First-principles data

DFT (r2SCAN) gives TiIrSi [F-43m] a volume per atom of 17 A^3/atom.
DFT (r2SCAN) gives TaMoGeB2 [Pmmn] a magnetic moment per atom of 0.0 μB/atom.
In the lab, CaF2 (Fm-3m) shows a volume of 13.59 Å³/atom (diffraction). r²SCAN+rVV10 predicts that CaF2 [P42/mnm] (no spin) has a volume per atom of 16 A^3/atom.
DFT (r2SCAN) gives GdZr6WO16 [I422] (remark: the magnetic order is undecided) a maximum on-site magnetic moment of 6.88 Bohr magnetons, a magnetization of 0.34 T and a lowest energy among non-FM spin configurations, referenced to FM of -2 meV per magnetic atom.
hybrid DFT (HSE06) predicts that W18CS35 [P3m1] has a calculated energy band gap of 1.0 eV.
DFT (r2SCAN) gives RbCuGaSb2O8 [P42/m] a volume per atom of 13 A^3/atom.
DFT (r2SCAN) gives the (001) surface plane of HfTiWGa4 [I-4m2] a work function φ of 3.8 eV.
DFT (r2SCAN) predicts that AlSi4C4N [Pmn21] has a bulk modulus B_0 of 223 GPa.
As measured, KNbO3 (P4mm) has a volume of 12.98 Å³/atom (diffraction). DFT (r2SCAN) gives potassium niobate [P-1] a volume per atom of 16 A^3/atom.
DFT (r2SCAN) gives Ag6MgF12 [R-3] a maximum on-site magnetic moment of 0.42 Bohr magnetons, a magnetization of 0.17 T, a magnitude of the spin polarization at the Fermi level of 100 % and a lowest energy among non-FM spin configurations, referenced to FM of 5 meV per magnetic atom.
DFT (r2SCAN) predicts that Ti7Sn8SbF48 [P4/mmm] has a formation energy of -3.1 eV atom⁻¹.
the study of adsorption in HSE06 (starting from r²SCAN+rVV10's structures) predicts that the (010) surface plane of Mg2HfTe4 [Cmmm] (slab: large) has a CO adsorption energy (HSE06) of -0.71 eV.
hybrid DFT (HSE06) predicts that BaMgSi [P4/nmm] has a calculated energy band gap of 0.0 eV.
DFT (r2SCAN) predicts that Zr2Si2AsSe [P4/nmm] has a formation energy of -1.0 eV atom⁻¹.
the study of a defect (r²SCAN, against HSE06's band edges) gives Cl_i in Y3SbO7 [Cmcm] a defect formation energy E_f (E_F at midgap, most favorable chemical potentials) of 4.04 eV and a chlorine interstitial defect formation energy relative to the pure element, with the Fermi level at midgap of 2.84 eV.
DFT (r2SCAN) gives Li2SrAl2O2N2 [P4_2/m] a crystallographic density D_x of 3.57 g/cm3, a formation energy with respect to competing phases of 10 meV atom⁻¹ and a crystal binding energy relative to isolated atoms of 5.08 eV atom⁻¹.
DFT (r2SCAN) predicts that the (101) surface plane of Cu2CdGe3S8 [P-4] has a specific surface energy of 0.5 J/m2.
DFT (r2SCAN) predicts that ZrFeAl [Imma] has a formation energy of -0.4 eV atom⁻¹.
DFT (r2SCAN) gives the (10-10) surface plane of BaBeGeO4 [P6_3] a specific surface energy of 1.0 J/m2.
hybrid DFT (HSE06) predicts that RbScTe2 [I4/mcm] has a calculated energy band gap of 2.2 eV.
DFT (r2SCAN) gives the (110) surface of high-temperature clinoenstatite (MgSiO3) [C2/c] an E_vac − E_VBM of 7.3 eV.
DFT (r2SCAN) predicts that the (0001) surface plane of titanium(III) sulfide [P6_3/mmc] has a work function φ of 5.6 eV.
DFT (r2SCAN) predicts that barium monogermanide [P2_1/c] has a formation energy of -0.7 eV atom⁻¹.
r²SCAN+rVV10 predicts that Zn2InSbN4 [I-4] has a shear modulus of elasticity of 65 GPa and an elastic modulus of 170 GPa.
DFT (r2SCAN) gives the (100) surface plane of double perovskite strontium zinc tungstate [P2_1/c] a specific surface energy of 1.0 J/m2.
band alignment in G0W0 (on r²SCAN's bands) predicts that the (10-10) surface plane of LiLa3GeS7 [P6_3] (against: water) (remark: about 1.0 eV less on a face of like energy) has an IP (G0W0) of 6.73 eV, a G0W0 electron affinity of 3.48 eV and an O₂/H₂O redox energy at pH 7 relative to the G0W0 quasiparticle VBM of 1.48 eV.
a calculation of effective masses (r²SCAN on HSE06's structure, without spin-orbit coupling) gives ordered LiGa0.8Al2.2O2N2 [Pmc2_1] a hole density-of-states effective mass of 2.43 m_e, a ⟨m_h*⟩ of 1.16 m_e, a minimum energy separation to the next conduction band for states near the CBM of 0.81 eV, a heaviest principal electron mass of 0.41 m_e, an energy of the next band above the CBM at the same k-point, relative to the CBM of 1.27 eV and a minimum energy spacing between the highest and second-highest valence bands near the band edge of 0.05 eV.
vdW-DF-cx gives Sb(SeO3)F3 [P-3] a calculated direct band gap of 3.09 eV.
hybrid DFT (HSE06) gives CrPO4 [C2/m] a calculated direct band gap of 4.21 eV.
DFT (r2SCAN) predicts that the (100) surface plane of La2MgO4 [Pbam] (remark: may be polar) has a specific surface energy of 1.6 J/m2.
DFT (r2SCAN) predicts that Na5Au3Hf4O12 [P-62m] has a bulk modulus B_0 of 86 GPa.
DFT (r2SCAN) gives Li15Hf8N16 [P3m1] a formation energy of -1.3 eV atom⁻¹.